Computed values

According to HSE06 hybrid DFT, FeCuN (P4/nmm) (at 12 GPa) has a calculated band gap E_g of 0.0 eV.

At the DFT-LDA level, Heusler TaCo₂Al shows a near-Fermi-level density of states (DOS, window half-width ≈ 0.2 eV) of 0.988 states/eV per atom, an average band velocity magnitude at E_F of 2.231 10⁵ m/s, a spin polarization around the Fermi energy of -8.23 % and a largest local spin magnetic moment μ_spin of 0.539 μ_B. When it is measured, the ordered moment is 0.75 μB (for Co).

According to r2SCAN meta-GGA, Sr₂Cu (I4/mmm) (on the lattice of Sr2Au) has an ab-plane electron-phonon resistivity at room temperature of 25.75 μΩ-cm, a 300 K lattice-scattering resistivity along c of 21.89 μΩ-cm, a λ_ep of 0.370 and an electron mean free path λ (300 K) of 7.792 nm.

According to DFT (PBEsol), MnGaGe (P4/nmm) has a near-Fermi-level density of states (DOS, window half-width ≈ 0.2 eV) of 0.644 states/eV per atom, a spin polarization around the Fermi energy of -55.18 % and a largest local spin magnetic moment μ_spin of 1.772 μ_B. In experiments on it, the ordered moment is 1.66 μB (Cu2Sb type, for Mn, M(I) site).